MgZnSi₂As₄ (#82) was studied in DFT-r2SCAN, where its D_calc equals 4.12 g cm⁻³, its energy relative to competing phases equals 14 meV per atom and its cohesive energy Ec equals 3.34 eV/atom.
Within DFT-r2SCAN, V₂C (#164) is found to have a formation energy per atom of -0.56 eV/atom. When V2C (β, hexagonal, P63/mmc) is measured, the formation enthalpy is -147.4 kJ/mol (298 K).
TeSe (P3121) was studied in diffusion Monte Carlo on cohesion (with LDA's fixed nodes), where its atomisation energy per atom calculated with diffusion QMC equals 2.434 eV/atom.
Within DFT-r2SCAN, Ba2BN2Br (R-3m) is found to have a bulk modulus B0 of 42 GPa.
Within DFT-r2SCAN, Ca₆MnN₅ (#193) is found to have a D_calc of 2.98 g cm⁻³, an energy relative to competing phases of -19 meV per atom and a cohesive energy Ec of 4.33 eV/atom.
CrVO4-type VPO4 (Cmcm) was studied in the RPA on formation and cohesion (on r2SCAN's orbitals) (remark: from bcc V and O2 molecules), where its RPA-calculated E_form equals -2.461 eV/atom.
Within AFQMC on the volume (with the RPA's size correction), NaPF₆ (#225) is found to have a volume from auxiliary-field quantum Monte Carlo of 14.83 Å³ per atom and an AFQMC volume correction of 1.6 %. As measured, NaPF6 (Fm-3m) has a volume of 13.79 Å³/atom (diffraction).
Within DFT-r2SCAN, Ti₅Zn₂Ga (#139) is found to have a bulk modulus B0 of 115 GPa.
Within r2SCAN+U, Ba₂CeMnO₅ (#74) is found to have a net magnetic moment μ of 0.00 μB/atom.
Within DFT-r2SCAN, La₄Au₂O (#139) is found to have a net magnetic moment μ of 0.03 μB/atom.
CaNiN (P42/mmc) was studied in DFT-r2SCAN, where its D_calc equals 4.28 g cm⁻³ and its cohesive energy Ec equals 4.60 eV/atom.
Within DFT-HSE06, CaB₂C₆ (#38) is found to have a calculated electronic band gap of 0.94 eV.
Hf₂Ti₃Ga₄ (#63) (double counting: fixed, bands: pbesol, kelvin: 600) was studied in PBEsol+DMFT at 600 K with a fixed double counting, where its magnetic-ion contribution to the states at the poorer edge of the DMFT gap (0 if there is no gap or a wide band sets it) equals 0.00 %.
Within r2SCAN+D4, the (100) surface of C3N3Cl3 (C2/c) is found to have a surface energy per unit area of 0.12 J/m^2.
Within DFT-r2SCAN, RbLiMgS2 (I-4m2) is found to have a D_calc of 2.57 g cm⁻³, an energy relative to competing phases of -28 meV per atom and a cohesive energy Ec of 3.56 eV/atom.
Within r2SCAN+rVV10, Pb₂Bi₂Po₂S₃ (#164) is found to have a net magnetic moment μ of 0.00 μB/atom.
Within DFT-HSE06, SrBi₂O₆ (#162) is found to have a Heyd–Scuseria–Ernzerhof (HSE06) bulk modulus B of 83.9 GPa, a shear modulus (HSE06) of 39 GPa and a modulus of elasticity (HSE06) of 101 GPa.
GeTe₂ (#122) was studied in AFQMC on cohesion (with the RPA's size correction), where its atomisation energy per atom calculated with AFQMC equals 2.955 eV/atom and its proportion of the cohesion energy arising from correlation effects equals 61 %.
NaAgGa2O4 (I-4) was studied in DFT-r2SCAN, where its formation energy per atom equals -1.69 eV/atom.
Within r2SCAN+U, CrVO₃ (#161) (remark: the magnetic order is undecided) is found to have a largest site-resolved magnetic moment of 2.39 μB, a volume magnetization μ0M of 0.00 T and a min(E_non-FM) − EFM of -29 meV per magnetic atom.
Within DFT-r2SCAN, the (112) surface of Li2Nd3In4 (C2/m) is found to have a surface energy per unit area of 0.88 J/m^2.
Within HSE06, with r2SCAN's spin-orbit correction, ZrPdSn (F-43m) is found to have a calculated band-gap energy (Eg) in the PV cell of 0.64 eV.
Within DFT-HSE06, NiAs-type BaO (P63/mmc) is found to have a calculated electronic band gap of 3.80 eV. Experimentally, BaO (Fm-3m) has a band gap of 3.9 eV.
Within DFT-r2SCAN, Li₄Pt₃Si(101̄1) (#155) is found to have a surface energy per unit area of 1.11 J/m^2.
K4Mg3H10 (I4/mmm) was studied in r2SCAN+rVV10, where its volume equals 13.7 Å³ per atom.
Within DFT-HSE06, Mg₂O(SO₄) (#12) is found to have a calculated minimum direct band gap of 6.51 eV.
antiperovskite Mn3ZnN (Pm-3m) was studied in DFT-r2SCAN, where its volume equals 12.2 Å³ per atom. When it is measured, the volume is 11.88 Å³/atom (diffraction).
Ti3InC2 (P63/mmc) was studied in DFT-r2SCAN, where its formation energy per atom equals -0.89 eV/atom.
perovskite MnTiO₃(121) was studied in DFT-r2SCAN, where its surface energy per unit area equals 1.18 J/m^2.
Within PBEsol+DMFT at 600 K, paramagnetic, brannerite-type CoV₂O₆ is found to have a highest DMFT-calculated instantaneous local moment along the quantization axis of 2.86 μB, a largest PM-state long-lived site magnetic moment along one axis calculated with DMFT of 2.82 μB and a paramagnetic bandgap Eg calculated with DMFT of 2.16 eV.
CaNi4O8 (R-3m) was studied in r2SCAN+DMFT at 600 K, paramagnetic, where its highest DMFT-calculated instantaneous local moment along the quantization axis equals 1.84 μB and its largest PM-state long-lived site magnetic moment along one axis calculated with DMFT equals 1.78 μB.
HoTiO₃Cl (#12) was studied in DFT-HSE06 (remark: 4f levels left out), where its calculated minimum direct band gap equals 4.96 eV.